formula & space group & case & lab value & method & calculated band gap [eV] \\
\hline
NaTaO$_{3}$ (sodium tantalum oxide) & R3c & - & NaTaO3 (phase not stated): band gap 4.0 eV (powder, NiO-loaded photocatalyst) & HSE06 & 4.29 \\
CrMoO$_{6}$ (chromium molybdenum oxide) & - & 2D slab, -1% biaxial strain in its plane & - & HSE06 & 2.45 \\
AlNbC$_{2}$ (aluminum niobium carbide) & P6$_{3}$mc & on the lattice of GaNbC2 & - & HSE06@PBE & 1.36 \\
Hf$_{2}$SSe$_{3}$ & P3m1 & +1% biaxial strain in the (0001) plane & unstrained Hf2SSe3 (alloy, P-3m1): band gap 1.35 eV (300 K, optical absorption edge) & HSE06 & 1.14 \\
YCo$_{4}$B (yttrium cobalt boride) & P6/mmm & spins ferromagnetic & - & WC & 0.00 \\
rock-salt TlCl & - & - & TlCl (Pm-3m): band gap 3.2 eV (single crystal, luminescence excitation spectra) & PBEsol0 & 3.46 \\
InGa$_{3}$O$_{6}$ (indium gallium oxide) & R-3 & R-3 order with 50% unlike pairs & (In0.25Ga0.75)2O3 (alloy): band gap 4.55 eV (film) & HSE06@PBE & 3.34 \\
HfSi3O8 & R3m & on the lattice of GeSi3O8 & - & HSE06@PBE & 6.20 \\
CuZnSi$_{2}$O$_{6}$ & R3 & - & - & PBEsol & 0.00 \\
Si$_{5}$Ge$_{3}$ & P-43m & -0.75% uniaxial strain along [110] & - & r2SCAN & 0.63 \\
Mn3Ru3AsP2 & P-6 & on the lattice of Mn3Ni3AsP2 & - & PBEsol & 0.00 \\
MgCdZn$_{4}$O$_{6}$ (magnesium cadmium zinc oxide) & P3m1 & +1.5% uniaxial strain along [1-100], other dimensions held & - & HSE06@PBE & 1.79 \\